Formula  Symmetry  Method  Remark  Mean atomic volume [Å³/atom]  expt.
HfPtSSe₃  Pm  MACE-MPA-0+D3(BJ) (machine-learned potential)  -  21.7  -
Cd3ZnS4  Pmm2  PBE  -  24.4  -
alpha-titanium tribromide  -  LDA  -  24.9  volume 28.21 Å³/atom (diffraction)
ordered PtGe₀.₅Si₀.₅  Pmc2₁  PET-OMat-S (machine-learned potential)  -  16.1  -
ordered CdTe₀.₅S₀.₅  P4̄m2  RPBE  -  32.3  -
Zr₃TiGaAl₃  Pm  PBE  -  18.5  -
BaSrScTaO₆  F4̄3m  LDA  -  13.1  -
hexagonal sodium carbonate  -  PBEsol+D3  -  11.9  Na2CO3 (C2/m): volume 11.52 Å³/atom (diffraction)
Hf₃AsPS₃  P6̄  PET-OMAD-S (machine-learned potential)  -  19.3  -
PtNiAl₃  P3m1  SevenNet-l3i5 (machine-learned potential)  -  15.0  -
LaNi₄Zn  P6̄m2  PBEsol  -  14.2  -
ordered PdSi₀.₇₅Ge₀.₂₅  Pm  PBEsol  -  14.9  -
GaIn₂N₃  P3̄m1  PET-OMAD-S+D3(BJ) (machine-learned potential)  -  11.3  -
Pt₃TeSSe₄  Cm  GFN1-xTB (tight binding)  -  19.6  -
rock-salt cerium monosulfide  -  PBEsol  -  21.9  volume 24.11 Å³/atom (diffraction)
HgSbAsO6  P312  r2SCAN  -  12.4  -
AgSnTeSe  R3m  MACE-MPA-0 (machine-learned potential)  -  26.1  -
HAlO2  Cmc21  MACE-MPA-0+D3(BJ) (machine-learned potential)  -  8.0  volume 8.16 Å³/atom (diffraction)
HfZrO4  Pc  LDA  -  10.9  -
MnFeCo₂  P4mm  PBEsol  doubtful  10.2  -
K₄PbI₆  Pbam  PBEsol  -  40.6  -
BaFeNiAl9  P-6m2  PET-OMat-S (machine-learned potential)  -  18.2  -
cesium chloride  Pm3̄m  PBE  -  37.2  volume 34.84 Å³/atom (diffraction)
ThCr2Si2-type SrCo₂P₂  -  SevenNet-0 (machine-learned potential)  -  16.7  volume 16.71 Å³/atom (diffraction)
IrPtSi₂  P2₁/m  PET-MAD-S 1.6 (machine-learned potential)  -  14.7  -
AlGa₇As₄Sb₄  P3m1  PET-MAD-S 1.6 (machine-learned potential)  -  25.9  -
NaCl-type tin monosulfide  -  PBE  -  24.9  volume 24.39 Å³/atom (diffraction)
titanium monosilicide  Cmmm  MACE-MPA-0 (machine-learned potential)  -  14.4  -
CrGeTe2  P-3m1  PET-OMat-S (machine-learned potential)  -  25.8  -
ordered Ta₀.₅Nb₀.₅N  Pc  PBEsol  -  10.7  -
HfVS₄  C2/m  PBE+D3(BJ)  -  19.0  -
SnMoO₅  P2₁/m  rev-vdW-DF2  -  12.7  -